DFT-PBEsol predicts that BaSrHf2O6 (Cmmm) (uniaxially strained by +1.5% along [100]) has a length of lattice vector a of 8.332 Å, a unit-cell edge length b of 8.241 Å, a c-axis lattice parameter of 4.134 Å, a mass density of 7.931 g/cc, an average nearest-neighbor distance ⟨d_NN⟩ of 2.216 Å and a shortest bond length from Ba to its first coordination sphere of 2.794 Å.

DFT-r2SCAN predicts that Pb2ZnSe2Te (Immm) has a volume per atom of 27.3 Å3/atom.

CHGNet 0.3.0 (machine-learned potential) gives InCu3O2 (R-3m) (ε_biax = +2.4% in the (0001) plane) a frequency of the lowest Γ-point optical mode (negative values denote imaginary frequencies) of 63.17 cm⁻¹.

DFT-PBE predicts that ordered Cd0.5Hg0.5Se (P3m1) (uniaxially strained by +0.75% along [1-100]) has a frequency of the lowest Γ-point optical mode (negative values denote imaginary frequencies) of 27.92 cm⁻¹.

HSE06@PBE gives GeBi3SbTe7 (P3m1) (-1.5% biaxial strain in the (0001) plane) a computed E_gap of 0.67 eV.

DFT-PBEsol gives CdPO3 (R3) (uniaxially strained by -1.2% along [0001]) a length of lattice vector a of 5.594 Å, a c-axis lattice parameter of 18.20 Å, a mass density of 3.867 g/cc, an average nearest-neighbor distance ⟨d_NN⟩ of 1.693 Å, a shortest bond length from O to its first coordination sphere of 1.494 Å and a longest O bond length in the first coordination shell of 1.626 Å.

DFT-PBE predicts that Li7Ge2 (Cmmm) has a volume per atom of 15.2 Å3/atom.

DFT-PBEsol gives a sheet of HfSe2 (+4% biaxial strain in its plane) a frequency of the lowest Γ-point optical mode (negative values denote imaginary frequencies) of 93.59 cm⁻¹.

DFT-r2SCAN gives GaBP2 (R3m) (ε_biax = -2% in the (0001) plane) a total energy per atom referenced to zero strain of 10.55 meV atom⁻¹ and an avg. in-plane stress (+ = tension) of -5.386 GPa.

SCAN gives defect chalcopyrite CdGa2S4 (I-4) a volume per atom of 22.7 Å3/atom. Experiment gives it a volume of 22.37 Å³/atom (diffraction).

DFT-HSE06 gives Li2RhScO4 (P-3m1) (lattice parameters set to Li2RhAlO4 values) a computed smallest direct gap of 3.297 eV.

DFT-r2SCAN gives Mg2AsBr (R3m) (lattice parameters set to Mg2AsCl values) a computed smallest direct gap of 0.595 eV.

DFT-PBEsol predicts that ordered Sn0.25Si0.75 (P-4m2) ([001], [100] shear strain component = +3.6%) has an average nearest-neighbor distance ⟨d_NN⟩ of 2.419 Å, a shortest bond length from Si to its first coordination sphere of 2.373 Å and a longest Si bond length in the first coordination shell of 2.573 Å.

GW (G0W0 from PBE) predicts that ordered ZnSe0.5Te0.5 (P-4m2) (ε_biax = +1% in the (100) plane) has a computed smallest direct gap of 1.686 eV. Experiment gives unstrained ZnSe0.5Te0.5 (alloy, F-43m) a band gap of 2.12 eV.

DFT-PBEsol predicts that Zr2GeSiO8 (I-4) (uniaxially strained by -1.2% along [001]) has a mean lateral strain ε_lat of 0.297 %.

DFT-PBEsol predicts that Zr2N (P42/mnm) has a volume per atom of 15.7 Å3/atom.

PW91 gives GeBiSbS4 (I-4m2) (remark: without LO-TO splitting) a maximum zone-center phonon frequency (no LO-TO splitting) of 215 cm⁻¹.

DFT-r2SCAN gives berlinite (AlPO4) (P3121) a computed E_gap of 6.42 eV. In the lab, AlPO4 (phase not stated) shows an optical gap of 8.1 eV.

HSEsol predicts that TiO2 (P3121) has a computed E_gap of 4.93 eV. Measurements on TiO2 (phase not stated) find a band gap of 3.22 eV.

DFT-PBEsol gives cubic CaZrO3 (at a pressure of 1.5 GPa) (remark: without LO-TO splitting) a maximum zone-center phonon frequency (no LO-TO splitting) of 622 cm⁻¹.

PBE+D3(BJ) gives Mo3WSe8 (Pmm2) (+1.5% biaxial strain in the (010) plane) (remark: doubtful) an electron effective mass m* of 0.85 m0.

DFT-PBE gives ScCu4In3O8 (C2/m) (-0.8% biaxial strain in the (001) plane) a computed smallest direct gap of 0.796 eV.

DFT-PBEsol predicts that CoSb2O6 (P42/mnm) has an E_f of -1.37 eV atom⁻¹.

MACE-MPA-0 (machine-learned potential) predicts that Sr2CaZr3O9 (P4/mmm) (at 4.5 GPa) has a volume per atom of 14.3 Å3/atom.